First-principles data

When Ca$_{3}$PdGa$_{3}$Sn$_{2}$ (P$\bar{6}$2m) is calculated with PBEsol, the cell volume per atom is 22.2 Å³ per atom.
When WCo (P6$_{3}$/mmc) is calculated with SevenNet-0 (machine-learned potential), the cell volume per atom is 13.3 Å³ per atom.
We ran r2SCAN+rVV10 on RuNi3Al4 (P4/mmm) and found that its cell volume per atom is 12.1 Å³ per atom.
When TaNbMo$_{2}$As$_{8}$ (Pm) is calculated with PBEsol, the cell volume per atom is 17.1 Å³ per atom.
We ran r2SCAN on SrCO$_{3}$ (R32) and found that its cell volume per atom is 14.5 Å³ per atom. Measurements on SrCO3 (Pnma) find a volume of 12.84 Å³/atom (diffraction).
When CaMgPt2Al (I-4m2) is calculated with PET-OMat-S (machine-learned potential), the cell volume per atom is 19.9 Å³ per atom.
When RbKCuAuCl2Br4 (I-4m2) is calculated with PBEsol, the cell volume per atom is 28.7 Å³ per atom.
We ran PBEsol on Na$_{3}$Ba$_{2}$CaSb$_{2}$Bi (Amm2) and found that its cell volume per atom is 32.6 Å³ per atom.
When InAlAsSb (P3m1) is calculated with HSE06, the cell volume per atom is 28.8 Å³ per atom.
When Rb$_{3}$SF (Pm$\bar{3}$m) is calculated with r2SCAN, the cell volume per atom is 29.9 Å³ per atom.
When Mo8CP3 (P422) is calculated with r2SCAN+rVV10, the cell volume per atom is 13.4 Å³ per atom.
We ran PBEsol on SrIrPdGa$_{2}$ (P4/nmm) and found that its cell volume per atom is 19.2 Å³ per atom.
When Au5Sn (R32) is calculated with PBEsol, the cell volume per atom is 17.9 Å³ per atom. Experimentally, Au5Sn (R32) has a volume of 17.88 Å³/atom (diffraction).
When Be$_{2}$HgZn$_{3}$S$_{6}$ (C2) is calculated with PBEsol, the cell volume per atom is 18.2 Å³ per atom.
When YPtAg (P2$_{1}$/m) is calculated with r2SCAN, the cell volume per atom is 20.4 Å³ per atom.
We ran HSE06 on Cd$_{2}$GeSiP$_{4}$ (I$\bar{4}$) and found that its cell volume per atom is 21.8 Å³ per atom.
We ran HSE06 on Cu$_{2}$CdSiSe$_{2}$Te$_{2}$ (P1) and found that its cell volume per atom is 25.4 Å³ per atom.
We ran PBEsol on AuCu$_{6}$In$_{2}$ (C2/m) and found that its cell volume per atom is 14.0 Å³ per atom.
When Be$_{3}$ZnO$_{4}$ (I$\bar{4}$2m) is calculated with HSE06, the cell volume per atom is 7.9 Å³ per atom.
We ran PET-OMat-S (machine-learned potential) on CrPd$_{3}$Cu$_{3}$ (P6$_{3}$/m) (remark: not the ground state) and found that its cell volume per atom is 13.8 Å³ per atom.
We ran EAM (force field) on Ta$_{5}$WAu$_{2}$ (P$\bar{4}$m2) and found that its cell volume per atom is 18.5 Å³ per atom.
When Sc$_{2}$Ni$_{2}$Zn (Immm) is calculated with r2SCAN, the cell volume per atom is 15.6 Å³ per atom.
We ran r2SCAN on CuAuInAlTe$_{4}$ (I$\bar{4}$) and found that its cell volume per atom is 30.1 Å³ per atom.
When ScHfTi2Sb2 (I4mm) is calculated with r2SCAN, the cell volume per atom is 20.5 Å³ per atom.
When BaSrTa$_{2}$Ir$_{2}$ (P4mm) is calculated with PET-MAD-S 1.6 (machine-learned potential), the cell volume per atom is 27.3 Å³ per atom.
We ran PBEsol on Cd$_{3}$HgSSe$_{3}$ (Amm2) and found that its cell volume per atom is 27.4 Å³ per atom.
We ran r2SCAN on Co$_{2}$NiCu$_{3}$ (P3m1) and found that its cell volume per atom is 11.1 Å³ per atom.
We ran PET-MAD-S 1.6 (machine-learned potential) on chalcopyrite CuBSe2 (I-42d) and found that its cell volume per atom is 16.9 Å³ per atom.
When InGa$_{4}$P$_{2}$As$_{3}$ (I$\bar{4}$m2) is calculated with r2SCAN, the cell volume per atom is 22.8 Å³ per atom.
When Co$_{3}$SiGe$_{2}$ (P$\bar{3}$m1) is calculated with PET-OMat-S (machine-learned potential), the cell volume per atom is 12.0 Å³ per atom.
We ran r2SCAN+rVV10 on Hf3Zr4Sc5Co2Bi4 (Amm2) and found that its cell volume per atom is 21.6 Å³ per atom.
When LaPdGe$_{2}$ (Cmcm) is calculated with PET-OMat-S (machine-learned potential), the cell volume per atom is 21.5 Å³ per atom.